Crystal & Space group & Case & Theory & Remark & Result & measured \\
\hline
indium aluminum arsenide In$_2$AlAs$_3$ & Cc & - & MACE-MPA-0 (machine-learned potential) & - & volume 27.4 Å³/atom & - \\
ZnCo & Pm-3m & - & r²SCAN & - & theoretical band gap 0.00 eV & - \\
niobium oxide NbO$_2$ & R$\bar{3}$m & - & PBE+D3(BJ) & - & density 5.882 g/cm³; mean distance to the nearest neighbour 2.071 Å; lattice constant a 3.110 Å; lattice constant c 12.63 Å; mean distance from the O site to its 3 nearest neighbours 2.071 Å & NbO2 (I41/a): density = 5.9 g/cm³ (X-ray) \\
cubic ZrAl$_3$ & - & - & r²SCAN & - & density of states within about 0.2 eV of the Fermi level 0.423 states/eV per atom; mean Fermi velocity 7.558 10⁵ m/s; shear modulus (Hill average) 74.64 GPa; Young's modulus (Hill average) 183.1 GPa; elastic constant C11 197.3 GPa; elastic constant C12 68.72 GPa & ZrAl3 (I4/mmm): Young's modulus = 200 GPa (295 K, Berkovich nanoindentation) \\
tantalum niobium nitride Ta$_2$NbN$_3$ & P$\bar{6}$2m & sheared by +3% between the [1$\bar{1}$00] and [11$\bar{2}$0] axes & PW91 & - & theoretical band gap 0.00 eV & - \\
niobium platinum silicide Nb$_5$Pt$_3$Si$_8$ & Pm & - & PET-OMAD-S (machine-learned potential) & without LO-TO splitting & top optical phonon 451 cm-1 & - \\
tantalum vanadium sulfide TaVS$_5$ & I4mm & - & PBE & - & density 2.904 g/cm³; mean distance to the nearest neighbour 2.241 Å; lattice constant a 6.330 Å; lattice constant c 11.19 Å; mean distance from the S site to its 2 nearest neighbours 2.293 Å & - \\
ordered PtS$_{0.5}$Se$_{1.5}$ & - & freestanding sheet, in-plane strain: +4.8%, biaxial & PBEsol & doubtful & electron affinity 4.82 eV & - \\
ordered InSe$_{0.5}$S$_{0.5}$ & R3m & - & r2SCAN+rVV10 & - & mean electron mass 0.15 m_e & - \\
ZrV$_2$ intermetallic & Fd$\bar{3}$m & fixed ZrFe$_2$ cell & SevenNet-0 (machine-learned potential) & - & bulk modulus 223 GPa & - \\
molybdenum manganese oxide MoMnO$_4$ & Cmmm & - & PBE & - & net moment 0.51 μB/atom & - \\
strontium sulfide SrS$_2$ & I4/mcm & - & GW (G0W0 from PBE) & - & theoretical band gap 2.68 eV & SrS2 (C2/c): band gap = 2.47 eV (nanostructure, diffuse reflectance) \\
CoZnAsBr & R3m & (0001) plane strained biaxially by -2.4% & PBEsol & - & lattice constant a 3.414 Å; lattice constant c 22.40 Å; density 6.150 g/cm³; mean distance to the nearest neighbour 2.305 Å; shortest distance from Br to its first shell of neighbours 2.365 Å; longest distance from Br to its first shell of neighbours 2.581 Å & - \\
Ge$_2$SbGaTe$_5$ & P3m1 & (0001) plane strained biaxially by -2% & PBE+rVV10L & - & volume 27.8 Å³/atom & - \\
cubic BAs & F-43m & -0.8% biaxial strain in the (001) plane & HSE06@PBE & - & theoretical band gap 1.75 eV & unstrained BAs (zincblende, F-43m): band gap = 1.82 eV \\
Hg$_2$ZnS$_2$Se & I$\bar{4}$m2 & - & PET-OMAD-S (machine-learned potential) & - & bulk modulus 60 GPa & - \\